Calculated properties

revPBE+D3(BJ) predicts that CuAu-ordered GaAs0.5P0.5 has a volume of 21.2 Å³ per atom.
PET-MAD-S 1.6 (machine-learned potential) predicts that Zr2N2S (P-3m1) has a volume of 14.6 Å³ per atom. In the lab, it shows a volume of 14.43 Å³/atom (diffraction).
DFT (LDA) predicts that cubic Cs2SiF6 (Fm-3m) has a volume of 17.5 Å³ per atom. As measured, it has a volume of 19.52 Å³/atom (diffraction).
DFT-PBEsol predicts that trigonal CdSnSeTe (P3m1) has a volume of 32.7 Å³ per atom.
PET-MAD-S 1.6 (machine-learned potential) predicts that zincblende CdS (-2.4% biaxial strain in the (001) plane) has a volume of 25.0 Å³ per atom. Measurements on unstrained CdS (F-43m) find a volume of 24.81 Å³/atom (diffraction).
DFT-PBEsol gives tetragonal Cu3NbS4 (I-42m) a volume of 18.1 Å³ per atom. Experiment gives Cu3NbS4 (P-43m) a volume of 20.80 Å³/atom (294 K, diffraction).
LAK gives B1 SrS (-1% uniaxial strain along [001]) a volume of 27.8 Å³ per atom. In experiments on unstrained SrS (Fm-3m), the volume is 27.14 Å³/atom (diffraction).
DFT-r2SCAN predicts that trigonal InGaNAs (P3m1) has a volume of 19.1 Å³ per atom.
DFT-r2SCAN predicts that cubic InB3N4 (P-43m) (-0.75% biaxial strain in the (001) plane) has a volume of 8.0 Å³ per atom.
PET-MAD-S 1.6 (machine-learned potential) gives O3-LiCoO2 (at 6 GPa) a volume of 7.7 Å³ per atom. Measurements on LiCoO2 (R-3m) at ambient pressure find a volume of 8.04 Å³/atom (298 K, diffraction).
DFT (LDA) gives chalcopyrite LiGaTe2 (I-42d) a volume of 28.3 Å³ per atom.
DFT-PBEsol gives trigonal ordered Cd0.5Zn0.5Se (P3m1) a volume of 25.2 Å³ per atom.
DFT-PBEsol gives NiAs-type SnCu (-2.4% biaxial strain in the (0001) plane) a volume of 17.7 Å³ per atom. Measurements on unstrained SnCu (P63/mmc) find a volume of 19.33 Å³/atom (diffraction).
revPBE+D3(BJ) gives tetragonal ordered Ga0.5Al0.5N (P4/mmm) a volume of 8.8 Å³ per atom.
DFT-PBE predicts that KNa3O2 (Pn-3m) has a volume of 16.9 Å³ per atom.
DFT-r2SCAN gives trigonal ordered Ge0.25Si0.75 (P3m1) (-2% biaxial strain in the (0001) plane) a volume of 20.0 Å³ per atom.
DFT-PBEsol predicts that chalcopyrite CuTlS2 has a volume of 21.8 Å³ per atom. Experiment gives it a volume of 21.87 Å³/atom (diffraction).
DFT (LDA) predicts that B2 MoW (Pm-3m) has a volume of 15.2 Å³ per atom.
DFT-r2SCAN predicts that trigonal Hf2TaC3 (P-3m1) has a volume of 12.0 Å³ per atom.
RPBE gives tetragonal Al2BAs3 (I-4m2) a volume of 20.6 Å³ per atom.
RPBE gives rocksalt ZrN (Fm-3m) a volume of 12.3 Å³ per atom. Experiment gives ZrN (Fm-3m) a volume of 11.99 Å³/atom (diffraction).
PET-OMAD-S (machine-learned potential) gives cubic Cu3Au (Fm-3m) a volume of 12.9 Å³ per atom. When Cu3Au (Pm-3m) is measured, the volume is 13.08 Å³/atom (diffraction).
MACE-MPA-0 (machine-learned potential) gives LaYO3 (R-3c) a volume of 15.8 Å³ per atom.
DFT-PBEsol gives wurtzite ZnS a volume of 19.2 Å³ per atom. When it is measured, the volume is 19.81 Å³/atom (diffraction).
PBE+D3(BJ) predicts that cubic SrMg3O4 (Pm-3m) has a volume of 11.9 Å³ per atom.
DFT (LDA) predicts that trigonal MgZnSSe (P3m1) (-0.5% biaxial strain in the (0001) plane) has a volume of 21.7 Å³ per atom.
DFT (LDA) gives cubic ordered Mg2Si0.75Ge0.25 (Pm-3m) a volume of 20.6 Å³ per atom.
DFT-PBE gives tetragonal HfZrCSi (P4/mmm) a volume of 16.2 Å³ per atom.
DFT-PBE predicts that rhombohedral NbTiN2 (R3m) has a volume of 12.9 Å³ per atom.
MEAM (force field) gives cubic Pt (Fm-3m) (+1.5% uniaxial strain along [110]) a volume of 15.1 Å³ per atom. Experimentally, unstrained Pt (Fm-3m) has a volume of 15.09 Å³/atom (diffraction).
WC predicts that cubic MgNi2Sn (Fm-3m) has a volume of 14.3 Å³ per atom. When it is measured, the volume is 14.17 Å³/atom (diffraction).
RPBE predicts that B3 ZnO has a volume of 12.8 Å³ per atom. Measurements on ZnO (P63mc) find a volume of 11.80 Å³/atom (diffraction).